| compound | symmetry | case | theory | result | experimental value |
|---|---|---|---|---|---|
| intermetallic Ca3MgCu2 | #123 | (100) biaxial strain, ε = +0.5% | r2SCAN meta-GGA | N(E) within ~0.2 eV of E_F 0.790 states/eV per atom | - |
| BaAl5 | P6/mmm | on the lattice of BaGa5 | r2SCAN meta-GGA | N(E) within ~0.2 eV of E_F 0.403 states/eV per atom; orientationally averaged unscreened plasma frequency 6.248 eV; basal-plane Drude plasma energy ħω_p 7.289 eV; Drude plasma energy ħω_p along the c axis 3.292 eV; ⟨ρλ⟩ (orientational average) 12.15 10⁻¹⁶ Ω m²; resistivity–mean free path product in the basal plane 9.354 10⁻¹⁶ Ω m² | - |
| Ca2 Co3 Fe1 P2 Si2 | #5 | (001) biaxial strain, ε = -1.2% | HSE06 hybrid DFT | N(E) within ~0.2 eV of E_F 0.232 states/eV per atom; ΔE vs. the undeformed cell 3.888 meV per atom; ⟨σ_∥⟩ (tension positive) -3.751 GPa | - |
| Zr2Hf3Ir | R-3m | on the lattice of Zr2Ti3Ir | rSCAN | N(E) within ~0.2 eV of E_F 0.743 states/eV per atom | - |
| BaIr2P2 | I4/mmm | on the lattice of BaIr2As2 | MS2 | N(E) within ~0.2 eV of E_F 0.531 states/eV per atom | - |
| WC-type NbN | P-6m2 | +4.5% shear strain between [11-20] and [1-100] | AM05 | N(E) within ~0.2 eV of E_F 0.108 states/eV per atom; ⟨ρλ⟩ (orientational average) 51.16 10⁻¹⁶ Ω m²; ΔE vs. the undeformed cell 12.95 meV per atom; shear stress 8.885 GPa | - |
| magnesium iridium silicide (Mg2IrSi2) | #127 | - | HSE06 hybrid DFT | N(E) within ~0.2 eV of E_F 0.117 states/eV per atom | - |
| Mo1 Se3 Te1 Zr1 | #156 | - | revTPSS | N(E) within ~0.2 eV of E_F 0.338 states/eV per atom | - |
| intermetallic TaWCu2 | #6 | - | WC | N(E) within ~0.2 eV of E_F 0.498 states/eV per atom; avg. Fermi velocity v_F 4.251 10⁵ m/s | - |
| intermetallic AuAl | #198 | same cell size and shape as PtAl | r2SCAN+SOC | N(E) within ~0.2 eV of E_F 0.163 states/eV per atom | - |
| tantalum niobium carbide (Ta3NbC2) | #6 | - | rev-vdW-DF2 | N(E) within ~0.2 eV of E_F 0.264 states/eV per atom | - |
| gold (Au) | #166 | - | GAM | N(E) within ~0.2 eV of E_F 0.290 states/eV per atom; avg. Fermi velocity v_F 13.28 10⁵ m/s; orientationally averaged unscreened plasma frequency 8.658 eV; basal-plane Drude plasma energy ħω_p 8.710 eV; Drude plasma energy ħω_p along the c axis 8.553 eV; ⟨ρλ⟩ (orientational average) 8.952 10⁻¹⁶ Ω m² | Au (Fm-3m): plasma energy = 8.6 eV (Drude model), plasma energy = 9.03 eV (Drude fit by eye to infrared optical constants), plasma energy = 8.9 eV (Drude fit with constant interband permittivity) |
| HfZrInAl | P4mm | - | WC+SOC | N(E) within ~0.2 eV of E_F 0.743 states/eV per atom; avg. Fermi velocity v_F 3.873 10⁵ m/s | - |
| intermetallic IrCoZnGa | #216 | - | HSE06 hybrid DFT | N(E) within ~0.2 eV of E_F 0.238 states/eV per atom; avg. Fermi velocity v_F 9.283 10⁵ m/s | - |
| calcium rhodium aluminum silicide (CaRhAl4Si2) | #123 | same cell size and shape as SrRhAl4Si2 | HSE06 hybrid DFT | N(E) within ~0.2 eV of E_F 0.174 states/eV per atom | - |
| intermetallic V2Al3 | #12 | -1% strain applied along the [001] axis | revTPSS | N(E) within ~0.2 eV of E_F 0.380 states/eV per atom | - |